When tetragonal Mo3Ru3N4 (space group P4mm) is calculated with PBEsol, the ΔHf is 0.12 eV per atom.
When tetragonal Al6Co4RhAg (space group I4/mmm) is calculated with PBEsol, the ΔHf is -0.58 eV per atom.
When triclinic InZnCsBr5Cl (space group P1) is calculated with PBEsol, the ΔHf is -1.23 eV per atom.
We ran AM05 on Ga5AsSb4 (space group R3m) (remark: doubtful: it includes the strain energy of another functional's geometry) and found that its ΔHf is -0.17 eV per atom.
We ran PBEsol+D3(BJ) on CsSnGaCl6 (space group P312) and found that its ΔHf is -1.41 eV per atom.
When wolframite-type MgMoO4 (space group P2/c) is calculated with SCAN (remark: doubtful: it includes the strain energy of another functional's geometry), the ΔHf is -2.56 eV per atom. In experiments on MgMoO4 (C2/m), the formation enthalpy is -329.9 kcal/mol (298 K).
We ran rVV10 on hexagonal ordered Ga0.5Al0.5Te (space group P-6m2) and found that its ΔHf is -0.35 eV per atom.
When TaTiGe (space group Fmmm) is calculated with r2SCAN+SOC, the ΔHf is -0.51 eV per atom.
When tetragonal Ga2Mn2YC (space group P4/mmm) is calculated with HSE06, the ΔHf is -0.24 eV per atom.
When tetragonal GaTi2 (space group I4/mmm) is calculated with BLYP (remark: doubtful: it includes the strain energy of another functional's geometry), the ΔHf is -0.25 eV per atom. Measurements on GaTi2 (P63/mmc) find a formation enthalpy of -117 kJ/mol (give or take 0.015, by high-temperature direct synthesis calorimetry).
When In2GeS (space group I-42d) is calculated with MACE-MPA-0 (machine-learned potential), the ΔHf is -0.22 eV per atom.
We ran BLYP on ScAu4In (space group Cmmm) and found that its ΔHf is -0.46 eV per atom.